Simulation summary

When GdCuO$_2$ (R$\bar{3}$m, No. 166) is calculated with r²SCAN+U, the V/N is 16 Å³/atom. We ran DFT (r2SCAN) on Rb$_2$CdO$_2$ (Pbcn, No. 60) and found that its V/N is 21 Å³/atom. When DyTl$_7$ (Fm$\bar{3}$m, No. 225) is calculated with DFT (r2SCAN), the V/N is 28 Å³/atom. We ran DFT (r2SCAN) on Y$_3$Ti$_4$O$_{12}$ (Im$\bar{3}$m, No. 229) and found that its V/N is 12 Å³/atom. When La$_4$PtTe$_3$ (Cmmm, No. 65) is calculated with DFT (r2SCAN), the V/N is 33 Å³/atom. We ran r²SCAN+U+rVV10 on Mg$_2$VBr$_6$ (C2/m, No. 12) and found that its V/N is 26 Å³/atom. When vanadium oxydifluoride (VOF$_2$) (Cc, No. 9) is calculated with r²SCAN+U, the V/N is 12 Å³/atom. We ran DFT (r2SCAN) on Ti$_2$Co (Fd$\bar{3}$m, No. 227) and found that its V/N is 15 Å³/atom. We ran DFT (r2SCAN) on brannerite-type zinc metavanadate and found that its V/N is 11 Å³/atom. In the lab, ZnV2O6 (C2) shows a volume of 11.07 Å³/atom (diffraction). When Sc2OsPb (Fm-3m) is calculated with DFT (r2SCAN), the V/N is 20 Å³/atom. We ran r²SCAN+rVV10 on Y3ScO6 (R-3) and found that its V/N is 14 Å³/atom. We ran DFT (r2SCAN) on Fe6GaAl (Cmmm) and found that its V/N is 12 Å³/atom. We ran DFT (r2SCAN) on Y$_3$Te$_2$S$_2$ (C2/m, No. 12) and found that its V/N is 28 Å³/atom. We ran DFT (r2SCAN) on Nd$_3$AlGe$_3$ (Imm2, No. 44) and found that its V/N is 24 Å³/atom. We ran DFT (r2SCAN) on Sr$_2$ZnN$_2$ (I4/mmm, No. 139) and found that its V/N is 19 Å³/atom. As measured, Sr2ZnN2 (I4/mmm) has a volume of 19.24 Å³/atom (diffraction). When BaBi2 (Cmcm) is calculated with r²SCAN+rVV10, the V/N is 37 Å³/atom. We ran r²SCAN+rVV10 on SrLaMgTaO$_6$ (Pc, No. 7) and found that its V/N is 13 Å³/atom. We ran DFT (r2SCAN) on Sc$_4$Sb$_3$Se (Cmmm, No. 65) and found that its V/N is 24 Å³/atom. When Ba3SrMo4O16 (P-4) is calculated with r²SCAN+U, the V/N is 16 Å³/atom. We ran DFT (r2SCAN) on Pd$_5$Al$_2$ (Ibam, No. 72) and found that its V/N is 15 Å³/atom. We ran DFT (r2SCAN) on Ta$_2$Ge (I4/mcm, No. 140) and found that its V/N is 17 Å³/atom. We ran DFT (r2SCAN) on Ti$_3$GeO$_8$ (C222, No. 21) and found that its V/N is 11 Å³/atom. We ran r²SCAN+rVV10 on ZrNiAl-type LaPtSn and found that its V/N is 24 Å³/atom. In the lab, LaPtSn (Pnma) shows a volume of 23.63 Å³/atom (diffraction). We ran r²SCAN0 on K$_2$Al$_2$Sb$_2$O$_7$ (P$\bar{3}$m1, No. 164) and found that its V/N is 17 Å³/atom. In the lab, it shows a volume of 17.00 Å³/atom (293 K, diffraction).